First-principles data

Compound & Symmetry & System & Method & Calculated electronic band gap [eV] & lab value \\
\hline
CaZnOS (calcium zinc oxysulfide) & P6₃mc & (112̄0)-oriented surface, slab thickness = 7.5 Å & PBEsol & 2.9 & CaZnOS (P63mc): optical gap 4.5 eV (the peak of the host exciton's band, not its onset, at 10 K, by luminescence excitation spectroscopy, on a powder) \\
Mg₄Ra₄Sb₃PH₄ & P3m1 & - & SCAN0 & 3.2 & - \\
NiSrBaSbO₆ & F4̄3m & - & PBEsol+DMFT & 0.0 & - \\
TaNbC & P3m1 & (11-20) surface, 6.2 Å film & LDA & 0.0 & - \\
AuNb₂Ta₃ & P4/mmm & (110)-oriented surface, slab thickness = 9.4 Å & HSE06 & 0.0 & - \\
Zn₆Ni₅Ir & Cmmm & (010)-oriented surface, slab thickness = 18.3 Å & HSE12s & 0.0 & - \\
ordered In₀.₂Al₀.₈As₀.₆Sb₀.₄ & Imm2 & (010)-oriented surface, slab thickness = 8.4 Å & HSE06 & 1.4 & - \\
NbCo2Cu & Fm-3m & (110) surface, 6.1 Å film & vdW-DF2 & 0.0 & - \\
Ga₂FeY₈ & C2/m & (110)-oriented surface, slab thickness = 14.3 Å & HSEsol & 0.0 & - \\
CrW₃B₄ & Imm2 & (100)-oriented surface, slab thickness = 4.6 Å & r2SCAN & 0.0 & - \\
BaCaMo2O8 & I-4 & - & PBEsol & 3.6 & - \\
NbAlCa₂O₆ & P2₁/c & - & HSE06 & 5.2 & - \\
Au₆PdMg & Fmmm & (110)-oriented surface, slab thickness = 9.3 Å & HSE06 & 0.0 & - \\
Sn₄AuCo & - & slab cut parallel to the (101̄0) plane, ≈8-Å-thick layer, film plane {211} in the underlying cubic frame, outermost Sn exchanged for Bi & HSE12s & 0.0 & - \\
WSb₂S & C2/m & (010)-oriented surface, slab thickness = 7.9 Å & HSE06 & 0.0 & - \\
GaRhYCa & Amm2 & (010)-oriented surface, slab thickness = 8.1 Å & HSE06 & 0.0 & - \\
InLaCa₂Se₄ & P2/m & - & HSE06 & 0.4 & - \\
GaTa₄GeC₂ & P6̄m2 & - & SOGGA & 0.0 & - \\
GaPtSi & P4/nmm & (100)-oriented surface, slab thickness = 10.2 Å & mTASK & 0.0 & - \\
MoTi₃C₃N & R3m & - & HSE06 & 0.0 & - \\
Ti₅S₄ & I4/m & (110)-oriented surface, slab thickness = 19.7 Å & HSE06 & 0.0 & - \\
Ga₅Ge & Cmmm & (010)-oriented surface, slab thickness = 11.9 Å & HISS & 0.0 & - \\
Zn₂SrF₆ & C2/m & (010)-oriented surface, slab thickness = 4.0 Å & HSE06 & 6.8 & - \\
Au₃HgPt₄Zr & Fmm2 & - & WC & 0.0 & - \\